When InGa₄N₄Sb in Imm2 is calculated with GGA-PBEsol, the cell volume per atom is 14.6 Å³/atom. We ran r²SCAN on a rhodium dopant on a germanium site in tetragonal germanium(IV) oxide (substitution level 1/8) and found that its net spin magnetic moment per cell is 1 μB. We ran GGA-PBEsol on CdZn₄S₂Se₃ in R3m and found that its orientationally averaged effective hole mass (harmonic average) is 0.255 m_e, its G_VRH is 26.54 GPa, its Young's modulus (Voigt–Reuss–Hill average) is 70.24 GPa, its c11 is 107.2 GPa and its c12 is 47.08 GPa. When a neutral vacant silver site in CaAu₁₀Ag₂ in P1̄ (26-atom cell, μ_i = μ_i(pure element)) is calculated with PET-MAD-S 1.6 (machine-learned potential), the ΔE_f is 0.56 eV. When a lead dopant on a silicon site in Ti₅Si₂Bi in Fmmm (substitution level 1/8) is calculated with GGA-PBEsol, the DOS near E_F (about ±0.4 eV) is 0.998 states/eV per atom. When a 2D slab of AlB₃N₂P₂ in Cm (2-layer slab) is calculated with TASK, the fraction of incident light absorbed by the unsupported film at 589 nm is 0.000 % and the fraction of incident light absorbed by the unsupported film at 193 nm is 23.12 %. When BaSnS₃(010) in Pnma (film thickness 5.9 Å) is calculated with MACE-MPA-0 (machine-learned potential), the γ_surf is 0.32 J m-2. We ran GGA-PBEsol on Hg substituting for Al in Ti3ZnAl in C2/c (1 in 6) and found that its DOS near E_F (about ±0.4 eV) is 0.949 states/eV per atom. When a 2D slab of tin dibromide in P3̄m1 (4-layer slab) is calculated with MS2, the calculated band gap E_g is 2.16 eV. In experiments on bulk SnBr2 (Pnma), the band gap is 3.4 eV (powder, 300 K, diffuse reflectance). When BeHgS₂ in R3m is calculated with r²SCAN+D4, the formation energy from the elements is -0.64 eV per atom. We ran PET-OMat-S (machine-learned potential) on HfZr₇Fe₂Ni₂As₄ in Cm and found that its cell volume per atom is 17.8 Å³/atom. When a (100) film of MgZrSb (about 11 Å thick (on the ordered crystal's own axes), with In for the outermost Mg) is calculated with HSEsol, the work function φ is 4.06 eV. When Cu₃Au₂Sn in C2 is calculated with GGA-PBEsol (remark: doubtful: two programs disagree under PBEsol), the formation energy referenced to the R32 phases of Au₅Sn and Cu₅Sn is -14.00 meV per atom. When CaIr₂Zn₄(101) in I4/mmm (film thickness 4.1 Å) is calculated with HSE, the DOS near E_F (about ±0.2 eV) is 0.324 states/eV per atom. We ran HSE on Mg₂Rh₃Ge₂ in R3̄m and found that its calculated band gap E_g is 0.00 eV. When Ba₃Pd₂Ge₄(110) in C2/m (film thickness 15.9 Å) is calculated with HSE, the work function φ is 2.97 eV. When zirconium orthogermanate in I4₁/amd is calculated with GGA-PBEsol, the lowest optical-branch frequency at the BZ center (negative for an imaginary mode) is 99.05 cm⁻¹. We ran PBEsol+DMFT on In substituting for Mn in Y2MnSe4 in I41/amd (1 in 4) and found that its largest long-lived d-shell local moment in the paramagnetic state is 4.818 μB and its max. d-shell μ_inst is 4.837 μB. We ran r²SCAN on a neutral vacant radium site in LiRaAgAs₂ in I4̄m2 (25-atom supercell) and found that its mean outward NN displacement Δr around the defect is -0.096 angstrom and its maximum host-atom displacement is 0.342 angstrom. We ran PET-OMat-S+D3(BJ) (machine-learned potential) on Bi₅SbSe₂Te₇ in Cm and found that its formation energy from the elements is -0.26 eV per atom. We ran optB88-vdW on a sheet of Ta2W2MoS10 in Cm (1 layer) and found that its VBM depth below vacuum is 5.84 eV. We ran r²SCAN on Bi substituting for Sb (site 2 of 3) in In2Al2PSb3 in P1 (1 in 12) and found that its unit-cell parameter a is 4.391 angstrom, its length of lattice vector b is 7.578 angstrom, its unit-cell parameter c is 7.613 angstrom, its avg. dopant–NN distance (4 neighbors) is 2.777 angstrom and its volumetric strain based on volume per atom is 0.548 %. When a cadmium dopant on an aluminum site (13-fold site) in Ti₆Ir₇Al₁₆ in Fm3̄m (substitution level 1/16) is calculated with PET-MAD-S 1.6 (machine-learned potential), the substitution energy E_sub is 1.71 eV. We ran HSE on InGaAlP₃(010) in Cc (film thickness 17.8 Å) and found that its electron affinity is 3.87 eV.